{"formula": "Mg6WO8", "sg": "Fm-3m", "xc": "DFT-PBEsol", "Poisson's ratio (Voigt–Reuss–Hill average)": 0.222, "longitudinal sound velocity v_l (polycrystalline) [km s⁻¹]": 7.266, "aggregate shear-wave velocity V_S [km s⁻¹]": 4.346, "Debye temperature derived from elastic moduli [K]": 660.2}
{"formula": "Ta6NbWC4N4", "sg": "Fmm2", "case": "-1% uniaxial strain along [010]", "xc": "HSE12", "theoretical energy gap [eV]": 0.0}
{"formula": "Ba₂SbTaO₆", "sg": "R3̄", "case": "at 6 GPa", "xc": "rev-vdW-DF2", "lowest optical phonon frequency at Γ (imaginary shown as negative) [cm-1]": 77.02}
{"formula": "VSn₂SSe₅", "sg": "P3m1", "case": "on the lattice of TaSn2SSe5", "xc": "r2SCAN+D3(BJ)", "average DOS within approximately ±0.2 eV of the Fermi level [states/eV per atom]": 0.280, "spin polarisation near the Fermi level [%]": 80.29, "max. atomic spin moment m_s [μB]": 1.486}
{"formula": "Pb₂CdBeTe₄", "sg": "P3m1", "xc": "DFT-HSE06", "theoretical energy gap [eV]": 0.9}
{"formula": "CoCu₂Al₂", "sg": "Imm2", "xc": "PET-OMat-S (machine-learned potential)", "lowest optical phonon frequency at Γ (imaginary shown as negative) [cm-1]": 133.8}
{"formula": "Ru₇Co", "sg": "Fm3̄m", "xc": "DFT-HSE06", "mean atomic volume [A^3/atom]": 13}
{"formula": "Fr2HfCl6", "sg": "P-3m1", "xc": "PET-MAD-S 1.6 (machine-learned potential)", "VRH shear modulus G [GPa]": 6.81, "polycrystalline Young's modulus (Hill) [GPa]": 17.49, "second-order elastic constant C11 [GPa]": 28.68, "second-order elastic constant C12 [GPa]": 10.46, "second-order elastic constant C13 [GPa]": 6.19, "second-order elastic constant C33 [GPa]": 20.98}
{"formula": "Ag₂InSbSe₄", "sg": "Cmme", "xc": "PET-MAD-S 1.6 (machine-learned potential)", "mean atomic volume [A^3/atom]": 23}
{"formula": "SrAuTeF", "sg": "P4/nmm", "xc": "DFT-PBEsol", "lowest optical phonon frequency at Γ (imaginary shown as negative) [cm-1]": 42.36}
{"formula": "NpGa3", "sg": "Pm-3m", "xc": "DFT-PBEsol", "net magnetic moment μ [μB per atom]": 0.0}
{"formula": "Al₅P₃As₂", "sg": "C2", "xc": "DD-RSH-CAM", "theoretical energy gap [eV]": 2.3}
{"formula": "LaCe₅IrSe₂", "sg": "Amm2", "xc": "DFT-PBEsol", "average DOS within approximately ±0.2 eV of the Fermi level [states/eV per atom]": 2.794}
{"formula": "Ba₃MnSb₂O₆", "sg": "P3̄m1", "case": "at 3 GPa", "xc": "DFT-r2SCAN", "average DOS within approximately ±0.4 eV of the Fermi level [states/eV per atom]": 0.174, "spin polarisation near the Fermi level [%]": 25.28, "max. atomic spin moment m_s [μB]": 4.341}
{"formula": "LaIn₃", "sg": "Pm3̄m", "xc": "PET-MAD-S 1.6 (machine-learned potential)", "mean atomic volume [A^3/atom]": 27}
{"formula": "M-type LuTaO4", "sg": "C2/c", "case": "+1% biaxial strain in the (100) plane", "xc": "PET-OMat-S (machine-learned potential)", "mean atomic volume [A^3/atom]": 12, "measured": "unstrained LuTaO4 (P2/c): volume = 11.92 Å³/atom (diffraction)"}